NiAs-type titanium monosulfide was studied in PBEsol, where its volume equals 14.3 Å³/atom. Experiment gives it a volume of 15.18 Å³/atom (diffraction).